Calculated properties

tetragonal CdZrN2 (I4_1/amd), +1% strain applied along the [001] axis
functional: HSE
V/N: 12.9 Å3/atom

BaSmGe2 (Cmcm)
functional: GGA-PBEsol
V/N: 28.3 Å3/atom

triclinic Y2CBrCl (P1)
functional: PET-OMAD-S+D3(BJ) (machine-learned potential)
V/N: 21.2 Å3/atom

Ag3Cd2PO6 (C2/m)
functional: GGA-PBEsol
V/N: 13.2 Å3/atom

tetragonal ScAuHg (P4/mmm)
functional: LDA
V/N: 18.6 Å3/atom

rhombohedral Ag3NO3Se (R3c), +1.5% strain applied along the [1-100] axis
functional: GGA-PBEsol
V/N: 14.7 Å3/atom

tetragonal U2Ni2In (P4/mbm)
functional: GGA-PBEsol
V/N: 18.2 Å3/atom

orthorhombic HfTi2VO8 (C222), +1.6% isotropic strain within the (100) plane
functional: r²SCAN
V/N: 12.1 Å3/atom

gray As (R-3m), -2.4% biaxial strain in the (0001) plane
functional: LDA
remark: doubtful: it relaxed to a cell whose proportions differ from the given one's by over 8%
V/N: 20.0 Å3/atom
experiment: unstrained As (R-3m): volume 21.33 Å³/atom (78 K, diffraction)

Cr4Co8Sn3Si (R-3m)
functional: r²SCAN
V/N: 12.6 Å3/atom

cubic Ca2Rh (Fm-3m)
functional: r²SCAN
V/N: 27.1 Å3/atom

CoNiCu4Al4 (Cm), at 1.5 GPa
functional: r²SCAN
V/N: 12.8 Å3/atom